{"formula": "Sb3O4F", "sg": "P2/c", "xc": "r2SCAN+rVV10", "K0 [GPa]": 42}
{"formula": "V2Fe4AlSi", "sg": "R-3m", "case": "no spin", "xc": "r²SCAN", "K0 [GPa]": 255}
{"formula": "ordered W0.5Mo0.5Pt", "sg": "Pmm2", "xc": "r²SCAN", "K0 [GPa]": 310}
{"formula": "TiOF", "sg": "P21/m", "xc": "r2SCAN+rVV10", "K0 [GPa]": 71}
{"formula": "CrRe3Co2B3", "sg": "Amm2", "case": "no spin", "xc": "r²SCAN", "K0 [GPa]": 362}
{"formula": "Zr2AlN", "sg": "P63/mmc", "xc": "r²SCAN", "K0 [GPa]": 151}
{"formula": "CrNiB", "sg": "Cmcm", "case": "no spin", "xc": "r²SCAN", "K0 [GPa]": 277}
{"formula": "Ca2SiB7", "sg": "Pnma", "xc": "r²SCAN", "K0 [GPa]": 136}
{"formula": "SrGeTeO6", "sg": "P312", "xc": "r2SCAN+rVV10", "K0 [GPa]": 116}
{"formula": "γ-CaSO4", "sg": "P6222", "xc": "r²SCAN", "K0 [GPa]": 66, "experimental value": "CaSO4 (Cmcm): bulk modulus = 54.9 GPa (295 K, Voigt-Reuss-Hill average of measured elastic constants)"}
{"formula": "Yb3BiN", "sg": "Pm-3m", "xc": "r²SCAN", "K0 [GPa]": 68}
{"formula": "CsClF2", "sg": "R-3m", "xc": "r2SCAN+rVV10", "K0 [GPa]": 25}
{"formula": "Li2PtO2", "sg": "Immm", "case": "no spin", "xc": "r²SCAN", "K0 [GPa]": 103}
{"formula": "RbTl3PbTe3", "sg": "C2/m", "xc": "r2SCAN+rVV10", "K0 [GPa]": 28}
{"formula": "TaIr", "sg": "P4/mmm", "xc": "PBE", "K0 [GPa]": 277}
{"formula": "Ho2AlSi2", "sg": "Immm", "xc": "PBE", "K0 [GPa]": 91}